Calculations on C2H3AuClN [P21/m, no. 11] with rVV10 yield an average volume per atom of 13.9 A^3/atom.

With DFT-PBEsol, we obtain for ordered In0.25Ga0.75P0.75Sb0.25 [P3m1, no. 156] an average volume per atom of 23.4 A^3/atom.

With HISS, we obtain for SiGeC2 [Ama2] an average volume per atom of 13.9 A^3/atom.

Calculations on Nb5Ta [C2/m, no. 12] with r2SCAN+SOC yield an average volume per atom of 18.0 A^3/atom.

With PET-OMAD-S (machine-learned potential), we obtain for ScCuSnS3 [P21/m] an average volume per atom of 18.8 A^3/atom.

Calculations on Ba2Ni2Pt [P-3m1, no. 164] with rMS-RPBEl yield an average volume per atom of 30.4 A^3/atom.

Calculations on ordered Hg0.4Zn0.6S0.4Te0.6 [R3m, no. 160] with DFT-PBEsol yield an average volume per atom of 26.8 A^3/atom.

Calculations on Ti4C2SbAs [P-6m2, no. 187] with DFT-PBEsol yield an average volume per atom of 13.7 A^3/atom.

Calculations on ordered Mg0.4Cd0.6Te [I-4m2, no. 119] (+1.6% [100] uniaxial strain) with PET-OMat-S (machine-learned potential) yield an average volume per atom of 35.8 A^3/atom.

With DFT-r2SCAN, we obtain for ordered In0.25Ga0.75P [P3m1, no. 156] an average volume per atom of 21.6 A^3/atom.

With DFT-r2SCAN, we obtain for Zr2Ti3Al [R-3m] an average volume per atom of 19.1 A^3/atom.

Calculations on NaAg4Cl5 [I4/mmm] with GFN1-xTB (tight binding) yield an average volume per atom of 21.2 A^3/atom.

With DFT-HSE06, we obtain for In4AlSb5 [I-4] an average volume per atom of 33.8 A^3/atom.

With r2SCAN+SOC, we obtain for Sn3SSeTe [I4mm, no. 107] an average volume per atom of 28.8 A^3/atom.

Calculations on ordered Mg0.25Cd0.5Zn0.25S [Pmm2, no. 25] with DFT-r2SCAN yield an average volume per atom of 23.1 A^3/atom.

With DFT (LDA), we obtain for cubic BaFeO3 [Pm-3m, no. 221] (+2.4% biaxial strain parallel to (111)) an average volume per atom of 11.8 A^3/atom. Experiment gives unstrained BaFeO3 (R3m) a volume of 13.08 Å³/atom (293 K, diffraction).

Calculations on ordered Mg0.5Zn0.5Hf0.25Zr1.75 [I4mm, no. 107] (+3% [001] uniaxial strain) with MACE-MPA-0 (machine-learned potential) yield an average volume per atom of 21.7 A^3/atom.

With DFT-PBEsol, we obtain for CsAuF5 [C2/m, no. 12] an average volume per atom of 18.6 A^3/atom.

With DFT-r2SCAN, we obtain for CuAu-type AgInS2 an average volume per atom of 24.6 A^3/atom. In the lab, AgInS2 (R-3m) shows a volume of 19.76 Å³/atom (diffraction).

With r2SCAN+D3(BJ)-ATM, we obtain for ordered In0.4Ga0.2Al0.4Sb [R3m, no. 160] (at p = 0.5 GPa) an average volume per atom of 30.9 A^3/atom.

With DFT-HSE06, we obtain for Sr2Ag3In [Cm, no. 8] (at p = 1 GPa) an average volume per atom of 26.8 A^3/atom.

With DFT-PBEsol, we obtain for Rb2LiAlF6 [Fm-3m, no. 225] an average volume per atom of 13.1 A^3/atom.

With r2SCAN+D3(BJ), we obtain for Ba2AuCu [P4/mmm, no. 123] an average volume per atom of 30.6 A^3/atom.

Calculations on Cs2CaI4 [I4/mmm, no. 139] with DFT-PBEsol yield an average volume per atom of 49.2 A^3/atom.